HSE06@PBE predicts that MgTe₃Zn₂ (#156) has a computed minimum direct band gap of 2.118 eV.
r2SCAN meta-GGA gives Ti2CN (Cmmm) (+4.5% shear strain between [100] and [010]) a density of states within about 0.4 eV of the Fermi energy of 0.297 states/eV per atom, a strain energy of 13.57 meV per atom and a shear stress of 9.838 GPa.
r2SCAN meta-GGA predicts that Nb2Se3 (P21/m) (-1.5% biaxial strain in the (001) plane) has an a-axis lattice constant of 6.501 Å, a b lattice parameter of 3.417 Å, a lattice constant c of 9.357 Å, a density of 6.946 g/cm³, a mean nearest-neighbor separation of 2.573 Å and a minimum first-shell distance around Nb of 2.510 Å. In the lab, Nb2Se3 (P21/m) shows a = 6.503, b = 3.434, c = 9.215 Å (diffraction, on the paper's own axes). In the lab, unstrained Nb2Se3 (Mo2S3 type, P21/m) shows a density of 7.012 g/cm³ (X-ray density, X-ray diffraction).
DFT (PBE) predicts that InO₃Sc (#194) (on the lattice of InGaO3) has a softest optical mode frequency at q = 0 (negative if unstable) of 68.30 cm-1, a relative permittivity ε_r (electronic contribution, averaged over directions) of 4.495, a n_avg (long-wavelength limit, mean over directions) of 2.120 and a birefringence (n_e − n_o) of -0.014.
DFT (PBE) predicts that TiSiC2 (P63mc) (remark: without LO-TO splitting) has a top zone-centre optical mode of 780 cm-1.
SevenNet-0 (machine-learned potential) gives Ni₂PtRuSi₄ (#6) a softest optical mode frequency at q = 0 (negative if unstable) of 80.81 cm-1.
PBE0 predicts that As₂In₃P (#156) has a computed minimum direct band gap of 1.075 eV. In the lab, As2In3P (alloy, F-43m) shows a band gap of 0.7 eV (0 K, transmission edge and photoluminescence).
DFT (PBE) gives TmNi2B2C (I4/mmm) (+1.5% shear strain between [001] and [100]) a density of states within about 0.2 eV of the Fermi energy of 1.359 states/eV per atom, a degree of spin polarisation around E_F of -78.08 %, a largest local spin magnetic moment μ_spin of 1.422 Bohr magnetons, a strain energy of 0.464 meV per atom and a shear stress of 0.926 GPa.
r2SCAN+D3(BJ) gives S₅Se₃Sn₂Ti₂ (#6) an a-axis lattice constant of 6.359 Å, a b lattice parameter of 3.581 Å, a lattice constant c of 11.85 Å, a density of 4.494 g/cm³, a mean nearest-neighbor separation of 2.502 Å and a lattice angle β of the conventional cell of 90.70 °.
rigid-ion Morse (force field) gives LiAlO2 (P3m1) a cell volume per atom of 10 A^3/atom. Experimentally, LiAlO2 (P41212) has a volume of 10.43 Å³/atom (345 K, diffraction).
DFT (PBE) gives C₂GeSn₃ (#156) (at 6 GPa) a density of states within about 0.4 eV of the Fermi energy of 0.190 states/eV per atom.
MACE-MPA-0 (machine-learned potential) predicts that CaCo₂O₆Zr (#155) has a cell volume per atom of 10 A^3/atom.